{"formula": "Zn₂HfSnO₆", "sg": "R3, #146", "case": "superlattice, 1/1 stacking", "xc": "SevenNet-0+D3(BJ) (machine-learned potential)", "bulk modulus B0 [GPa]": 180}
{"formula": "MgIrRuCoC", "sg": "Pmm2, #25", "case": "superlattice, 2/2 stacking", "xc": "MACE-MPA-0 (machine-learned potential)", "V/N [Å^3/atom]": 12.5}
{"formula": "tetragonal BaTiO3", "sg": "P4mm", "xc": "r²SCAN", "remark": "doubtful: two programs disagree under PBEsol", "photon energy at which the absorption coefficient reaches 10 μm⁻¹ [eV]": 3.175}
{"formula": "MgZnC", "sg": "P4/nmm", "case": "1 + 1 superlattice", "xc": "r²SCAN", "enthalpy of formation [eV per atom]": 0.34}
{"formula": "FeRhPt", "sg": "I4mm, #107", "xc": "PBEsol+SOC", "remark": "not the ground state", "density of states within about 0.4 eV of the Fermi energy [states/eV per atom]": 1.243, "largest local spin magnetic moment μ_spin [μB]": 2.590, "highest atom-resolved orbital moment mL in absolute value [μB]": 0.063}
{"formula": "BaSi₂ (barium disilicide)", "sg": "P6/mmm, #191", "xc": "optPBE-vdW", "enthalpy of formation [eV per atom]": -0.35, "lab value": "BaSi2 (Pnma): formation enthalpy -140 kJ/mol (powder, Knudsen effusion vapour pressures)"}
{"formula": "MgZr₂", "sg": "R3̄m, #166", "xc": "HSE06", "calculated VBM–CBM gap [eV]": 0.00}
{"formula": "A15 Nb₃Te", "xc": "PET-OMAD-S (machine-learned potential)", "V/N [Å^3/atom]": 17.9}